r2SCAN meta-GGA gives orthorhombic copper germanide a unit-cell edge length a of 4.182 Å, a lattice parameter b of 5.233 Å, a lattice parameter c of 4.528 Å, a ρ of 8.823 g/cm³ and a mean nearest-neighbour distance of 2.571 Å. When it is measured, a = 4.2 Å (on the paper's own axes). r2SCAN+rVV10 gives Sn$_4$Zn$_4$Te$_3$Se$_5$ [Cmm2, No. 35] a unit-cell edge length a of 8.597 Å, a lattice parameter b of 8.702 Å, a lattice parameter c of 12.12 Å, a ρ of 5.545 g/cm³ and a mean nearest-neighbour distance of 2.683 Å.